hexagonal close-packed Ir by DFT-PBE -> bulk modulus K 358 GPa [experiment: Ir (phase not stated): bulk modulus 355 GPa (measurement temperature between 1 and 300 K)]
TeGeO4 (space group Cmmm) by DFT-PBEsol -> bulk modulus K 186 GPa
SC16 AlAs by DFT-r2SCAN -> bulk modulus K 73 GPa [experiment: AlAs (zincblende, F-43m): bulk modulus 77 GPa]
IrCoAgAl (space group F-43m) by PET-OMat-S (machine-learned potential) -> bulk modulus K 165 GPa
La4Y2O9 (space group R3) by DFT-PBEsol -> bulk modulus K 128 GPa
LaZn (space group Pm-3m) by MACE-MPA-0 (machine-learned potential) -> bulk modulus K 44 GPa
nitratine (NaNO3) by MACE-MPA-0 (machine-learned potential) -> bulk modulus K 25 GPa [experiment: bulk modulus 25.8 GPa (static compression)]
ordered In0.5Ga0.5S (space group Pmn21) by DFT-PBEsol -> bulk modulus K 36 GPa
ordered ZrS0.5Se1.5 (space group P3m1) by GFN1-xTB (tight binding) (remark: doubtful: it relaxed to a cell whose proportions differ from the given one's by over 8%) -> bulk modulus K 48 GPa
chalcopyrite ZnSiAs2, same cell size and shape as ZnGeAs2 by PET-OMAD-S (machine-learned potential) -> bulk modulus K 58 GPa
simple cubic As by PET-MAD-S 1.6 (machine-learned potential) -> bulk modulus K 73 GPa [experiment: As (R-3m): bulk modulus 59 GPa]
TiSi2C3 (space group P3m1) by PET-MAD-S 1.6 (machine-learned potential) -> bulk modulus K 190 GPa
cubic diamond (C) by DFT-PBEsol -> bulk modulus K 435 GPa [experiment: bulk modulus 442 GPa (diamond, isothermal)]
Pd3Ge (space group Pm-3m) by PET-OMat-S (machine-learned potential) -> bulk modulus K 169 GPa
ordered In0.75Ga0.25P (space group P-43m), same cell size and shape as In3GaAs4 by r²SCAN+rVV10 -> bulk modulus K 46 GPa
InGaAlP3 (space group Imm2) by PBE+D3(BJ) -> bulk modulus K 78 GPa
ordered Nb0.5Ta0.5Al3 (space group Cmmm) by MACE-MPA-0 (machine-learned potential) -> bulk modulus K 161 GPa
SnSi5 (space group P3m1) by DFT (LDA) -> bulk modulus K 83 GPa
CdBrI (space group P-4m2) by PBE+D3(BJ) -> bulk modulus K 14 GPa
SnBi2Se4 (space group Cmme) by PET-MAD-S 1.6 (machine-learned potential) -> bulk modulus K 48 GPa
rocksalt PbSe (space group Fm-3m) by rev-vdW-DF2 -> bulk modulus K 50 GPa [experiment: bulk modulus 54 GPa (clausthalite)]
fcc Ti by DFT-PBE -> bulk modulus K 107 GPa [experiment: Ti (α, P63/mmc): bulk modulus 108.4 GPa]
Cu3Au-type ZrIr3 by DFT-r2SCAN -> bulk modulus K 291 GPa
TiAg3 (space group Pm-3m) by DFT-PBEsol (remark: doubtful) -> bulk modulus K 113 GPa
Pt2NCl (space group P-4m2) by PET-OMat-S (machine-learned potential) -> bulk modulus K 121 GPa
CaZnO2 (space group P3m1), 0.5 GPa by DFT-PBE -> bulk modulus K 92 GPa
Mg3HgSe2Te2 (space group Pmmm) by PET-OMat-S (machine-learned potential) -> bulk modulus K 50 GPa
CuNa2SbI6 (space group P4/m) by DFT-PBE -> bulk modulus K 21 GPa
Si by DFT-PBE -> bulk modulus K 87 GPa [experiment: bulk modulus 98 GPa (cubic diamond, 298 K)]
In2Al2P3Sb (space group Cmm2) by PET-OMAD-S (machine-learned potential) -> bulk modulus K 65 GPa
HfWO5 (space group Pmma) by WC -> bulk modulus K 209 GPa
ScInGaN3 (space group P3m1) by PET-MAD-S 1.6 (machine-learned potential) -> bulk modulus K 147 GPa